Computed values

According to r2SCAN+rVV10, Cd2PbS3 (No. 119) (on the lattice of Cd2HgS3) has a calculated electronic band gap of 1.47 eV.
According to DFT-PBE, Cd3F8Pb (No. 221) has a bulk modulus B_0 of 86 GPa.
At the HSE06@PBE level, Al3NP2 (No. 44) shows a calculated electronic band gap of 1.07 eV.
At the DFT-PBEsol level, C2HfNZr2 (No. 156) shows a basal-plane ρλ of 13.29 10⁻¹⁶ Ω m², a c-axis resistivity–mean free path product of 23.77 10⁻¹⁶ Ω m², a ν (Hill average) of 0.199, a longitudinal sound velocity v_l (polycrystalline) of 7.464 km s⁻¹, a shear sound speed (polycrystalline) of 4.575 km s⁻¹ and a Debye temperature from elastic constants of 651.4 K.
At the PET-OMAD-S (machine-learned potential) level, WAs2 (tungsten diarsenide) (No. 12) shows a bulk modulus B_0 of 149 GPa.
Measurements on Re (P63/mmc) find a shear modulus of 176 GPa (polycrystal, 293 K), a Young's modulus of 460 GPa (hcp, 293 K), a C11 of 612.5 GPa (single crystal, 300 K), a C12 of 270 GPa (single crystal, 298 K, adiabatic) and a C13 of 207.8 GPa (hexagonal, single crystal, 298 K). According to DFT-PBEsol, hcp rhenium has a ⟨v_F⟩ of 5.568 10⁵ m/s, a G_VRH of 187.2 GPa, an E_VRH of 485.9 GPa, an elastic stiffness c11 of 663.4 GPa, an elastic stiffness c12 of 303.4 GPa and an elastic stiffness c13 of 241.5 GPa.
At the DFT-PBEsol level, N2NaTa (No. 166) shows an enthalpy of formation of -0.99 eV per atom.
According to DFT-PBEsol, ordered Sc0.5Al0.5N (No. 166) (-1.6% biaxial strain in the (0001) plane) has a cell parameter a of 2.981 Å, a unit-cell edge length c of 14.76 Å, a theoretical density of 4.382 g/cm^3, a mean distance to the closest neighbouring atom of 2.089 Å, a shortest N nearest-neighbour distance of 2.061 Å and a longest N bond length in the first coordination shell of 2.173 Å.
In the lab, ZrC (Fm-3m) at ambient pressure shows a longitudinal speed of sound of 8.24 km/s (298 K). In the lab, ZrC (NaCl type, Fm-3m) at ambient pressure shows a Debye temperature of 690 K (from elastic constants). According to PET-OMAD-S (machine-learned potential), rock-salt zirconium monocarbide (at 6 GPa) has a longitudinal sound velocity v_l (polycrystalline) of 7.868 km s⁻¹, a shear sound speed (polycrystalline) of 4.620 km s⁻¹ and a Debye temperature from elastic constants of 659.0 K.
At the SevenNet-0 (machine-learned potential) level, rock-salt TiN (Fm-3m) (-1.2% uniaxial strain along [110]) (remark: without LO-TO splitting) shows a top zone-centre optical mode of 509 cm⁻¹.
At the DFT (r2SCAN) level, HfNbC2 (P-6m2) shows a c-axis resistivity–mean free path product of 19.10 10⁻¹⁶ Ω m².
According to B3LYP, antifluorite sodium sulphide (at 8 GPa) has a calculated electronic band gap of 4.73 eV.
Measurements on ZnS (F-43m) find a volume of 19.09 Å³/atom (diffraction). According to DFT (LDA), cubic zinc sulphide has a cell volume per atom of 18.6 A^3/atom.
At the DFT (LDA) level, C2SiZr (No. 160) (at 10 GPa) shows a cell volume per atom of 12.2 A^3/atom.
According to DFT-PBEsol, NbRuSi (No. 216) has a density of electronic states g(E) within roughly 0.2 eV on either side of the Fermi level of 1.218 states/eV per atom, a ⟨v_F⟩ of 3.198 10⁵ m/s, a G_VRH of 55.17 GPa, an E_VRH of 151.5 GPa, an elastic stiffness c11 of 253.7 GPa and an elastic stiffness c12 of 171.4 GPa.
According to DFT-PBEsol, Li8OTe3 (No. 221) has a directional harmonic mean hole mass ⟨1/m_h*⟩⁻¹ of 0.606 mₑ and a Γ-point frequency of the computational cell's topmost phonon branch of 488.8 cm⁻¹.